First-principles data

MoNbCN (space group No. 160)
functional: MACE-MPA-0 (machine-learned potential)
remark: without LO-TO splitting
highest Γ-point phonon frequency: 455 cm⁻¹

InAsAlN3 (space group No. 4)
functional: DFT (PBEsol)
⟨d⟩ from the As site to its 4 NNs: 2.121 angstrom

Ru3Cu (space group P-6m2)
functional: PET-OMat-S (machine-learned potential)
lowest ω_opt(Γ) (< 0 if imaginary): 107.4 cm⁻¹

Hf2S2TeSe (space group No. 156)
functional: DFT (r2SCAN)
electronic density of states near the Fermi level (within about 0.4 eV): 0.137 states/eV per atom

Li3Te4TaO12 (space group P1)
functional: DFT (PBE)
hole eff. mass (directional harmonic avg.): 2.622 m_0

Sr3P4 (space group No. 43)
functional: DFT (r2SCAN)
ΔEf: -1.14 eV/atom

LiVSiO4 (space group Cmcm)
functional: PBE+U
V/N: 10.1 Å^3/atom

InGaAlP3 (space group No. 156), -3% biaxial strain parallel to (0001), zero out-of-plane strain
functional: GW (G0W0@PBEsol)
theoretical energy band gap: 1.64 eV

Li2CaGeO4 (space group I-42m), -1% biaxial strain in the (001) plane
functional: DFT (PBEsol)
electron effective mass m*: 0.47 m_0

CuInTe2 (space group No. 12), ε_biax = -1% in the (100) plane
functional: MACE-MPA-0 (machine-learned potential)
strain energy: -0.381 meV atom⁻¹
⟨σ∥⟩ (tension positive): -0.193 GPa

rock-salt GaP
functional: RPBE+D3
ΔEf: -0.06 eV/atom
measured: GaP (zincblende, F-43m): formation enthalpy -100.4 kJ/mol, or -0.5203 eV/atom (298.15 K)

ZrTi3O8 (space group No. 71), ε_biax = +2% in the (001) plane
functional: revTPSS
hole eff. mass (directional harmonic avg.): 2.163 m_0
strain energy: 14.69 meV atom⁻¹
⟨σ∥⟩ (tension positive): 10.91 GPa

Mg2CdZnO4 (space group No. 123), -1.5% biaxial strain parallel to (100), zero out-of-plane strain
functional: WC
strain energy: 6.045 meV atom⁻¹
⟨σ∥⟩ (tension positive): -6.070 GPa

cubic SrTiO3
functional: DFT (PBEsol)
remark: without LO-TO splitting
highest Γ-point phonon frequency: 535 cm⁻¹
measured: highest zone-centre phonon 546 cm⁻¹ (cubic perovskite, earlier experimental reports)

NbMnC (space group No. 119)
functional: DFT (PBEsol)
ΔEf: -0.08 eV/atom

Cr2PAs (space group No. 31), uniaxially strained by +3% along [010], zero transverse strain
functional: DFT (PBE)
average nearest-neighbor distance: 2.357 angstrom
minimum distance from P to its nearest neighbors: 2.312 angstrom
distance from phosphorus to the furthest atom in its first coordination sphere: 2.851 angstrom